Calculated properties

trigonal NiCoRu<sub>2</sub> (No. 156)
functional: MACE-MPA-0 (machine-learned potential)
formation energy from the elements: 0.12 eV/atom

hexagonal tungsten disulphide (No. 194), +3% shear deformation between [11-20] and [0001]
functional: PBE+D3(BJ)
calculated bandgap: 0.89 eV
experiment: unstrained WS2 (layer-type, P63/mmc): band gap 1.35 eV

B2 MoW
functional: PBE
remark: doubtful
average band velocity magnitude at E<sub>F</sub>: 5.724 10⁵ m/s

orthorhombic HgZnSSe (No. 25), (001) plane strained biaxially by +3%
functional: SCAN
average volume per atom: 24.4 A^3/atom

orthorhombic Ge<sub>7</sub>S<sub>2</sub>Se<sub>5</sub> (No. 71)
functional: PET-MAD-S 1.6 (machine-learned potential)
formation energy from the elements: -0.14 eV/atom

Zn₃SSeTe (P3m1), -0.5% biaxial strain in the (0001) plane
functional: PBEsol
ε<sub>zz</sub> (z normal to the (0001) plane): 0.320 %

As (Pm-3m)
functional: r2SCAN+rVV10
average volume per atom: 19.7 A^3/atom
experiment: As (R-3m): volume 21.30 Å³/atom (4 K, diffraction)

TaSbO5 (I4mm)
functional: r²SCAN
remark: doubtful: it includes the strain energy of another functional's geometry
formation energy from the elements: -2.09 eV/atom

NaCl-type tin(II) selenide, ε<sub>biax</sub> = +1.6% in the (001) plane, all other strains zero
functional: PBEsol
strain energy: 5.745 meV atom⁻¹
average in-plane stress (σ<sub>xx</sub> + σ<sub>yy</sub>)/2 (tensile > 0): 2.289 GPa

tetragonal Al<sub>2</sub>Ir (No. 123), uniaxially strained by +1.5% along [110], zero transverse strain
functional: RPBE
remark: without LO-TO splitting
highest-frequency Γ mode without LO–TO splitting: 354 cm-1

rhombohedral Cr<sub>3</sub>InO<sub>6</sub> (No. 146)
functional: PBE+U
net magnetization: 0.90 μB/atom

trigonal Zn<sub>2</sub>CdMgS<sub>4</sub> (No. 156)
functional: LDA
harmonic average of the effective mass of holes over crystal directions: 0.605 m₀

orthorhombic lead zirconium oxide (No. 38), (100) plane strained biaxially by +1.5%
functional: PBEsol
remark: without LO-TO splitting
highest-frequency Γ mode without LO–TO splitting: 551 cm-1

rhombohedral ZnHgTe<sub>2</sub> (No. 166)
functional: PBEsol
calculated bandgap: 0.00 eV

hexagonal lithium arsenide (No. 194)
functional: rSCAN
formation energy from the elements: -0.83 eV/atom
experiment: formation enthalpy -340 kJ/mol

zincblende cadmium(II) sulfide (No. 216)
functional: PBE
average volume per atom: 25.7 A^3/atom
experiment: volume 24.81 Å³/atom (diffraction)